Calculated properties

tetragonal Ir5ZnAl4 [No. 123], Ge substituting for Al (Ge_Al) (8-fold site), 1 out of 16 by r²SCAN+SOC (remark: doubtful: it includes the strain energy of another functional's geometry) -> substitution energy 2.58 eV
monoclinic Rb2Na2Cd2Te3Se [No. 6] by PBEsol -> volume 33.6 Å³ per atom
Mg3PdZn [C2/m], (001) surface, 11.3 Å film by PET-OMat-S (machine-learned potential) -> E_surf 0.91 J m⁻²
triclinic NiTa2F12 [No. 2] by r²SCAN+rVV10 -> calculated energy band gap 3.52 eV
tetragonal WIr2In [No. 123], (110) surface, d_slab = 12.1 Å by LDA -> density of electronic states g(E) within roughly 0.2 eV on either side of the Fermi level 0.577 states/eV per atom
tetragonal MoCrPt14 [No. 123], neutral Pt vacancy (V_Pt) (site 4 of 5), supercell of 32 atoms by r2SCAN -> average nearest-neighbor outward relaxation at the defect site -0.075 Å, max. displacement of host atoms 0.088 Å
Ni2AuZn, thin film exposing the (100) face, film thickness ~8 Å, plane indexed on the ordered lattice, Cu replacing the outermost Au atoms by r2SCAN -> calculated energy band gap 0.00 eV
tetragonal RbScO2 [No. 122], (110) surface, d_slab = 10.5 Å by HSE06 -> E_vac − E_VBM 5.17 eV
KNbO3 [R-3] by r2SCAN -> formation energy per atom -2.79 eV atom⁻¹; vs measured: KNbO3 (orthorhombic perovskite, Amm2): formation enthalpy = -1336 kJ/mol (powder, 298 K, oxide melt solution calorimetry with thermochemical cycle)
tetragonal BeZn3Te4 [No. 121], (100) surface, d_slab = 6.0 Å by PBEsol -> calculated direct band gap 0.687 eV
LaY2ScO6 [Cm] by r2SCAN -> effective mass of electrons 1.96 m₀
Ta3WC3 [R3m], (11-20) surface, 7.7 Å film by r2SCAN -> average nearest-neighbor distance 2.104 Å, film thickness (nucleus to nucleus) 6.205 Å, closest atom–atom distance 2.015 Å